1. Pt$_{7}$In$_{3}$ (C2/m, no. 12): r2SCAN meta-GGA shortest distance from In to its first shell of neighbours 2.760 Å, longest distance from In to its first shell of neighbours 3.122 Å
2. Ti$_{5}$Se$_{4}$ (I4/m, no. 87), at 7.5 GPa: HSE06 hybrid DFT volume 16.6 Å³ per atom
3. chalcopyrite ZnSnP$_{2}$ (I$\bar{4}$2d, no. 122), (110) in-plane biaxial strain of +3%: PET-OMAD-S (machine-learned potential) energy relative to the unstrained cell 17.18 meV/atom, mean in-plane stress, positive in tension 4.004 GPa
4. Sc$_{4}$Co$_{2}$NiZn (R$\bar{3}$m, no. 166), +4.5% uniaxial strain parallel to [1$\bar{1}$00]: MACE-MPA-0 (machine-learned potential) energy relative to the unstrained cell 10.74 meV/atom, uniaxial stress, positive in tension 4.673 GPa
5. Co$_{4}$Pt$_{5}$Ni (P4/mmm, no. 123), at 1.5 GPa: DFT (PBEsol) density of states within about 0.2 eV of the Fermi level 1.112 states/eV per atom, spin polarisation near the Fermi level -54.81 %, largest spin moment on one atom 1.855 μB
6. CuNbO$_{3}$ (P2$_{1}$/c, no. 14): HLE16 median energy of the optical transitions 3.501 eV
7. Mg$_{2}$HgZnS$_{4}$ (R3m, no. 160), R3m-type order, 10% pairs of dissimilar atoms: HSE06 hybrid DFT volume 22.8 Å³ per atom
8. Au5In (P4/mmm): rMS-RPBEl density of states within about 0.2 eV of the Fermi level 0.323 states/eV per atom, energy relative to the R32 structure 29.62 meV/atom
9. HgB2C8N8 (P-3m1): DFT-LDA mean electron effective mass 1.35 electron masses
10. MnRhCoGe (F$\bar{4}$3m, no. 216), -2% uniaxial strain parallel to [111]: DFT-LDA orbital moment of the most magnetic element 0.017 μB, energy relative to the unstrained cell 4.854 meV/atom, uniaxial stress, positive in tension -6.577 GPa
11. YRu3AlAs (P-6m2): DFT (PBEsol) (remark: doubtful) density of states within about 0.2 eV of the Fermi level 0.877 states/eV per atom
12. Ga$_{6}$P$_{3}$AsSb$_{2}$ (P3m1, no. 156): DFT (PBEsol) elastic constant C44 35.21 GPa, Poisson's ratio (Hill average) 0.248, Vickers hardness (empirical estimate) 6.109 GPa, longitudinal speed of sound in a polycrystal 4.945 km/s, transverse speed of sound in a polycrystal 2.863 km/s, elastic Debye temperature 331.4 K
13. Ba$_{2}$HfO$_{4}$ (I4/mmm, no. 139), at 15 GPa: DFT (PBEsol) (remark: doubtful: two programs disagree under PBEsol) bulk modulus 191 GPa
14. TiGeO4 (Cmmm): DFT-LDA formation energy -2.71 eV per atom
15. LiIrSn$_{2}$O$_{6}$ (R3, no. 146): LDA (VWN) (remark: doubtful: the gap is so narrow that the bands may be crossed or inverted) computed band gap 0.04 eV
16. ZrNbAl$_{6}$ (Amm2, no. 38): DFT (PBEsol) density of states within about 0.4 eV of the Fermi level 0.525 states/eV per atom
17. SnZr$_{2}$Se$_{3}$Te$_{3}$ (P3m1, no. 156): r2SCAN+rVV10 density of states within about 0.2 eV of the Fermi level 0.144 states/eV per atom
18. Rh$_{2}$VAl (Fm$\bar{3}$m, no. 225): MVS density of states within about 0.2 eV of the Fermi level 1.203 states/eV per atom, mean Fermi velocity 1.810 10⁵ m/s, spin polarisation near the Fermi level 82.04 %, largest spin moment on one atom 1.397 μB
19. ZrMo$_{2}$Se$_{4}$Te$_{2}$ (Cm, no. 8), (010) in-plane biaxial strain of -1.5%: HSE06 hybrid DFT computed band gap 0.39 eV
20. Cs$_{2}$K$_{2}$Mg$_{4}$Sb$_{3}$As (I4mm, no. 107): PET-OMAD-S (machine-learned potential) volume 32.4 Å³ per atom
21. Ba$_{2}$AlTaO$_{6}$ (Fm$\bar{3}$m, no. 225): DFT (PBEsol) mean electron effective mass 0.84 electron masses
22. W$_{2}$AuAl (I4/mmm, no. 139): DFT (PBEsol) volume 15.6 Å³ per atom
23. Pt$_{4}$NiAl$_{2}$Si$_{3}$ (Amm2, no. 38): HSE06 hybrid DFT computed band gap 0.00 eV
24. HfTi$_{3}$Si$_{4}$ (Pmmm, no. 47): rSCAN density of states within about 0.2 eV of the Fermi level 0.530 states/eV per atom
25. Sn$_{2}$Pb$_{11}$Si (R3m, no. 160): DFT (PBEsol) density of states within about 0.4 eV of the Fermi level 0.283 states/eV per atom
26. orthorhombic CuPTe3 (No. 36), on the lattice of CuAsTe3: DFT (PBEsol) mean distance to the nearest neighbour 2.652 Å, mean distance from the P site to its 6 nearest neighbours 2.884 Å
27. Ba5Mg6 (P-6m2): DFT (PBEsol) elastic constant C33 37.63 GPa, elastic constant C44 5.46 GPa, Poisson's ratio (Hill average) 0.292, longitudinal speed of sound in a polycrystal 2.977 km/s, transverse speed of sound in a polycrystal 1.612 km/s, elastic Debye temperature 159.1 K
28. MgBeCd$_{2}$Te$_{4}$ (P3m1, no. 156), constrained to the MgBeZn$_{2}$Te$_{4}$ lattice: HSE06 hybrid DFT mean electron effective mass 0.18 electron masses
29. ZrMn$_{2}$Al$_{5}$ (I4/mmm, no. 139): r2SCAN meta-GGA formation energy -0.44 eV per atom
30. tetragonal Sr$_{2}$NiWO$_{6}$, +1% uniaxial strain parallel to [001]: DFT (PBEsol) volume 12.1 Å³ per atom [experiment: unstrained Sr2NiWO6 (I4/m): volume = 12.22 Å³/atom (diffraction)]
31. Lu3TlC (Pm-3m): optB88-vdW volume 21.5 Å³ per atom
32. SnO (Pca2$_{1}$, no. 29), +3% uniaxial strain parallel to [100]: WC hole mass (harmonic mean over directions) 0.869 m_e